Calculated properties

Calculations on GaAlInH₉ (space group P3m1) with PBE (remark: doubtful: the cell and its end members may not have kept one structure) yield a mixing enthalpy with respect to P-3m1 GaAl₂H₉ and P-3m1 GaIn₂H₉ of 9.859 meV atom⁻¹.

Calculations on a freestanding sheet of alpha-GeS (N = 3 layers) with HSE06@PBE yield an electron affinity (EA) of 3.3 eV. In experiments on GeS (Pnma), the electron affinity is 4.11 eV (photoemission ionisation energy minus band gap).

Calculations on the (11-20) face of Ca₂F₃Cl (space group R3m) (3.9 Å thick) with PBE yield an electron affinity (EA) of 1.8 eV.

Calculations on the (1 0 0) face of TaV (space group Cmmm) (9.6 Å thick) with PBEsol yield a density of states within about 0.2 eV of the Fermi energy of 1.105 states/eV per atom.